Computed values

[r2SCAN+rVV10] La₄Lu (I4/m), (121) face: work function = 3.34 eV
[r²SCAN] Dy₂ZrS₅ (Pnma): elongation of the equilibrium shape = 1.09, flatness of the equilibrium shape = 1.31, share of the equilibrium shape on its main form of face = 23 %, mean surface energy of the equilibrium shape = 0.73 J/m², formation energy of a 5 nm particle = -2.072 eV per atom, sphericity of the equilibrium shape = 0.93
[r2SCAN, harmonic] BaNb₂O₃(PO₄)₂ (R32): lowest optical phonon at Γ (negative if imaginary) by r2SCAN = 64 cm⁻¹, highest phonon at Γ without the LO shift by r2SCAN = 1189 cm⁻¹, lowest phonon among the waves that double the cell (negative if imaginary) by r2SCAN = 43 cm⁻¹, most imaginary phonon (negative, or 0 if there is none) by r2SCAN = 0 cm⁻¹, top of the phonon spectrum by r2SCAN = 1191 cm⁻¹, mean phonon frequency by r2SCAN = 443 cm⁻¹
[r²SCAN] Cs₂GeI₄ (I4/mmm): electronic permittivity by r2SCAN = 6.15
[r²SCAN] strontium hexafluorozirconate (SrZrF₆) (Cmme): magnetic moment = 0.00 μB per atom
[constrained RPA (on r2SCAN's bands without spin)] chromium(III) oxychloride (CrOCl) (Pmmn), bands: r2scan: repulsion U in the frontier d bands by constrained RPA = 3.6 eV, Hund's coupling J in the frontier d bands by constrained RPA = 0.47 eV, ratio U/W of the frontier d bands by constrained RPA = 1.92, ratio of the cost of moving an electron between two ions to its orbitals' spread by hopping = 3.65
[r²SCAN] orthorhombic rhodium silicide: volume = 13.7 Å³ per atom; vs experiment: RhSi (P21/c): volume = 13.04 Å³/atom (diffraction)
[HSE06, with the vacuum from r2SCAN+rVV10] BiAsO4 (I41/a), (001) surface: ionisation energy by HSE06 = 8.32 eV, electron affinity by HSE06 = 3.91 eV
[an estimate of Ce³⁺'s light (PBEsol ΔSCF and a learned potential's force constants)] KSrYF₆ (P-6): estimated Stokes shift of Ce³⁺ = 0.42 eV, estimated width of each of Ce³⁺'s two emission bands at 300 K = 259 meV
[VASP (PBEsol)] CdTe with 50% ZnTe, doped with 10^20.6 cm⁻³ Li, grown at 1000 °C with anion share 1 and 10^0 bar of hydrogen, annealed at 600 °C: log10 of the holes per cm³ = 20.22, acceptor level = 0.0472 eV, log10 of the compensating charge per cm³ = 19.64, log10 of the solubility per cm³ = 21.27, supersaturation = -0.117 eV
[DD-r2SCANH with spin-orbit coupling] caesium hexafluorotitanate (Cs₂TiF₆) (P-3m1): excess of the least direct gap over the band gap by DD-r2SCANH = 0.00 eV
[VASP and PySCF (embedded CASSCF)] Cs2KInF6:Cr³⁺ at 6 GPa: ²E level = 2.444 eV, Stokes shift of ⁴T2 = 0.312 eV, emission energy = 1.502 eV
[r2SCAN+rVV10] CaBeO2 (I-42d): volume = 10.0 Å³ per atom
[r²SCAN] LaPdBi₂ (P4/nmm): formation energy = -0.80 eV per atom
[r²SCAN] CsAlMo2O8 (P-3m1): volume = 18.1 Å³ per atom; vs experiment: volume = 17.87 Å³/atom (diffraction)
[VASP (PBE)] 1.55 µm layer of doped (1 × 10¹⁵/cm³) AlGaAs₂: breakdown voltage = 48.2 V, log10 of the tunnelling current at breakdown = -10 A/cm², electrons' ionisation threshold = 2.54 eV, electrons' drift velocity at breakdown = 0.592 10⁷ cm/s, field at which holes ionise 10⁴ times per cm = 0.347 MV/cm